First-principles data

compound  symmetry  functional  mean atomic volume [Å³/atom]  experiment
perovskite bismuth indate  No. 33  r2SCAN meta-GGA  14.1  volume = 13.99 Å³/atom (diffraction)
zinc-blende cadmium selenide  -  MACE-MPA-0+D3(BJ) (machine-learned potential)  28.9  CdSe (P63mc): volume = 28.05 Å³/atom (diffraction)
CdCs₂P₂Rb₂  No. 166  DFT (PBEsol)  41.4  -
LiBeAs  P63mc  r2SCAN meta-GGA  13.4  LiBeAs (P4/nmm): volume = 14.57 Å³/atom (diffraction)
N₃SrTi₂  No. 71  HSE06 hybrid DFT  12.4  -
PtTa  No. 129  r2SCAN meta-GGA  16.7  -
Hg₄Se₃Te  No. 6  PET-OMat-S+D3(BJ) (machine-learned potential)  28.6  -
Ga₄Sr  No. 69  PET-MAD-S 1.6 (machine-learned potential)  20.8  Ga4Sr (I4/mmm): volume = 21.22 Å³/atom (120 K, diffraction)
Cd₇S₄SeTe₂  No. 44  PET-MAD-S 1.6 (machine-learned potential)  28.4  -
I₃InNa₂  No. 71  DFT (PBEsol)  35.5  -
C₂InSiV₄  No. 187  r²SCAN+D3(BJ)-ATM  12.1  -
AgInSc₂  No. 225  r2SCAN meta-GGA  21.3  -